Calculated properties

* Pb4SnS5 [I4/m], (100) surface, 4.6 Å film: HISS+SOC theoretical electronic band gap 0.84 eV; vs lab value: bulk Pb0.8Sn0.2S (alloy, Pnma): band gap 1.22 eV (295 K, diffuse reflectance)